Computed values

[DFT (PBE)] Hf3MoN4 in Pmn21, #31, +0.8% strain applied along the [001] axis: theoretical band gap = 0.00 eV
[DFT-LDA] NaNbO3 in Amm2: volume = 12.1 Å³/atom; vs experimental value: NaNbO3 (Pbcm): volume 11.88 Å³/atom (diffraction)
[PBE+U] Sb2Ni2Al2O9 in Pbam, #55: largest spin moment on one atom = 1.680 μB
[HSE06 hybrid DFT] stannite Cu2CdSnSe4 in I-42m: theoretical band gap = 0.60 eV; vs experimental value: band gap 0.9 eV (stannite, 298 K)
[DFT (PBEsol)] TaNbAsP in Imm2, +2.4% biaxial strain in the (001) plane: density of states within about 0.2 eV of the Fermi level = 0.186 states/eV per atom
[AM05] RePtSb in F-43m, #216: density of states within about 0.2 eV of the Fermi level = 1.544 states/eV per atom, mean Fermi velocity = 2.607 10⁵ m/s, spin polarisation near the Fermi level = -9.14 %, largest spin moment on one atom = 0.898 μB
[DFT (PBE)] CaSeO4 in F-43m (remark: doubtful): hole mass (harmonic mean over directions) = 1.905 m_e
[vdW-DF-cx] In3GaP4 in Cm, #8: theoretical smallest direct gap = 0.477 eV; vs experimental value: In0.75Ga0.25P (P63mc): band gap 1.6 eV (nanostructure, 10 K, photoluminescence assigned to band-to-band emission)
[PET-OMAD-S (machine-learned potential)] Ge3C in P3m1, #156: volume = 16.8 Å³/atom
[r2SCAN meta-GGA] Ba2HfZrO6 in P4/mmm: energy of formation = -3.63 eV/atom
[DFT (PBEsol)] LaPdFeGe2 in F222, #22, -0.8% equibiaxial strain in (001): net moment = 0.00 μB/atom
[DFT (PBE)] SnGeBi4Te8, atomically thin sheet, in-plane uniaxial ε = +1.5%, ⊥ shortest lattice translation: electron affinity = 4.43 eV